DFT results

Crystal, Symmetry, lab value, Functional, Result
tetragonal TaO2F, P4/mmm, "TaO2F (Pm-3m): optical gap = 4.1 eV (powder, diffuse reflectance)", HSE, calculated smallest valence-to-conduction band separation at the same k-point 4.09 eV; crystal density 6.39 g/cm^3
orthorhombic InBr, Cmcm, "smallest direct gap = 2.33 eV (2 K, polarised reflection)", r²SCAN+rVV10, calculated smallest valence-to-conduction band separation at the same k-point 1.41 eV
rhombohedral K4TeSe2, R-3m, -, HSE, calculated smallest valence-to-conduction band separation at the same k-point 2.15 eV
spinel Cd2SiO4, -, -, HSE, calculated smallest valence-to-conduction band separation at the same k-point 2.88 eV
tetragonal AlKTe2, I4/mcm, -, HSE, calculated smallest valence-to-conduction band separation at the same k-point 2.57 eV
NiAs-type BaO, P63/mmc, "BaO (Fm-3m): density = 5.992 g/cm³; BaO (NaCl type, Fm-3m): smallest direct gap = 3.98 eV (single crystal, 2 K, direct gap at X point)", HSE, calculated smallest valence-to-conduction band separation at the same k-point 3.84 eV; crystal density 6.23 g/cm^3
cubic BaZrO3, Pm-3m, "smallest direct gap = 4.89 eV (cubic perovskite, UV-visible transmittance)", GGA-PBEsol, calculated smallest valence-to-conduction band separation at the same k-point 3.35 eV
SnWO4, Cc, "SnWO4 (β, cubic, P213): band gap = 2.6 eV", HSE, calculated smallest valence-to-conduction band separation at the same k-point 1.73 eV
ferroelectric TaLiO3, R3c, "smallest direct gap = 4.9 eV (298 K), density = 7.456 g/cm³ (single crystal, congruent composition)", HSE, calculated smallest valence-to-conduction band separation at the same k-point 5.45 eV; crystal density 7.45 g/cm^3; E_compound − E_competing phases -38 meV atom⁻¹
trigonal In4Sc2O9, P-3c1, -, r²SCAN, calculated smallest valence-to-conduction band separation at the same k-point 3.13 eV
MnThSe3, Cmcm, -, HSE, calculated smallest valence-to-conduction band separation at the same k-point 1.71 eV
monoclinic CrNi2Li5O4F4, C2/m, -, r²SCAN+U, calculated smallest valence-to-conduction band separation at the same k-point 3.46 eV
tetragonal MgK3F5, P4/mmm, -, r²SCAN, calculated smallest valence-to-conduction band separation at the same k-point 7.03 eV
orthorhombic ordered Mg0.5Zn0.5O, Pna21, "Mg0.5Zn0.5O (alloy, P63mc): band gap = 4.5 eV (film)", HSE, calculated smallest valence-to-conduction band separation at the same k-point 3.89 eV
trigonal KInSe2O6, P-3, -, HSE, calculated smallest valence-to-conduction band separation at the same k-point 4.89 eV
delafossite AgAlO2, R-3m, -, HSE, calculated smallest valence-to-conduction band separation at the same k-point 4.15 eV